## HfSiC2 (R3m)
vdW-DF-cx results
V/N: 13.2 Å^3/atom

## LaGaB2O6 (R3, No. 146)
r²SCAN+rVV10 results
V/N: 11.4 Å^3/atom

## Li6TeO6 (R-3), +3.6% biaxial strain in the (0001) plane
HSE06@PBE results
calculated electronic band gap: 4.69 eV

## fcc tin
PET-OMat-S (machine-learned potential) results
incompressibility: 47 GPa
measured: Sn (I41/amd): bulk modulus 52.3 GPa

## GeO2 (germania) (Fddd, No. 70)
PBEsol results
ρ_calc: 3.424 g/cm3
lattice constant a: 5.051 Å
lattice parameter c: 15.65 Å
measured: GeO2 (phase not stated): density 4.25 g/cm³

## FePtNi2 (Pmmm, No. 47)
PBE results
total magnetic moment per atom: 1.11 μB/atom

## PbBi6Te10 (R-3m)
PBE+D3(BJ) results
V/N: 33.7 Å^3/atom
measured: volume 33.75 Å³/atom (diffraction)

## Au6HgSn (R-3m)
SevenNet-l3i5 (machine-learned potential) results
remark: without LO-TO splitting
top zone-centre optical mode: 111 cm^-1

## CuS (P42/mmc), +1.6% uniaxial strain along [100]
optB88-vdW results
density of states N(E) averaged over approximately E_F ± 0.2 eV: 0.407 states/eV per atom
mean magnitude of the group velocity on the Fermi surface: 5.959 10⁵ m/s
total energy per atom referenced to zero strain: 1.169 meV/atom
uniaxial stress (tension positive): 1.289 GPa

## RuNiAl2 (P4/mmm, No. 123), under uniaxial strain of +2.4% in the [001] direction
PET-OMat-S (machine-learned potential) results
total energy per atom referenced to zero strain: 4.915 meV/atom
uniaxial stress (tension positive): 4.883 GPa

## BiAsSTe2, sheet, at the lattice parameters of BiSbSTe2
PBEsol results
calculated E_g (direct): 0.954 eV

## SiO2 (silica) (P6_222, No. 180), +1.6% biaxial strain in (10-10), no Poisson relaxation
GLLB-SC results
remark: doubtful
harmonic mean of the directional hole effective masses: 3.678 m_e

## RuPt (R-3m, No. 166), -0.5% equibiaxial strain in (0001)
PBEsol results
lowest zone-centre optic mode frequency (negative when imaginary): 123.3 cm^-1

## CoZnOTe (P3m1, No. 156)
PBEsol results
density of states N(E) averaged over approximately E_F ± 0.2 eV: 0.716 states/eV per atom
mean magnitude of the group velocity on the Fermi surface: 2.938 10⁵ m/s
spin polarisation near the Fermi level: -78.06 %
maximum spin magnetic moment on a single atom: 2.161 μ_B

## Ti3InN4 (Pm-3m)
PET-OMAD-S (machine-learned potential) results
Voigt–Reuss–Hill shear modulus: 136.9 GPa
Young's modulus (Voigt–Reuss–Hill average): 347.2 GPa
c11: 462.2 GPa
c12: 143.2 GPa
c44: 123.6 GPa
Poisson's ratio from the Hill-averaged bulk and shear moduli: 0.268

## Cu2CdPb (Fm-3m)
LDA results
V/N: 16.8 Å^3/atom

## In5P2As2Sb (I-4m2, No. 119)
PBEsol results
ρ_calc: 5.343 g/cm3
mean nearest-neighbour (NN) spacing: 2.619 Å
lattice constant a: 4.319 Å
lattice parameter c: 30.25 Å
mean bond length between the In site and its 4 nearest neighbours: 2.638 Å

## Pb2ZrTiO6 (PZT 50/50) (Pmm2, No. 25), +1.5% equibiaxial strain in (010)
PBE results
calculated E_g (direct): 2.380 eV

## In4TeSeS2 (P3m1, No. 156), +1% equibiaxial strain in (0001)
PET-MAD-S 1.6+D3(BJ) (machine-learned potential) results
total energy per atom referenced to zero strain: 1.429 meV/atom
average in-plane stress (tensile positive): 0.774 GPa

## VReS2Se2, sheet, at the lattice parameters of MoReS2Se2
rSCAN results
remark: doubtful
conduction band minimum below the vacuum level: 4.81 eV

## Al2TaNbO8 (Cm, No. 8), +1.2% equibiaxial strain in (010)
PBE results
V/N: 12.3 Å^3/atom

## BaCaHfSnO6 (F-43m, No. 216)
PBEsol results
calculated E_g (direct): 3.824 eV

## WS3 (Pm-3m)
PBEsol results
V/N: 24.9 Å^3/atom

## TaWReP3 (Cm, No. 8)
r2SCAN results
ρ_calc: 12.13 g/cm3
mean nearest-neighbour (NN) spacing: 2.444 Å
lattice constant a: 8.552 Å
cell length b: 3.248 Å
lattice parameter c: 6.492 Å
lattice parameter β (conventional cell): 102.1 degrees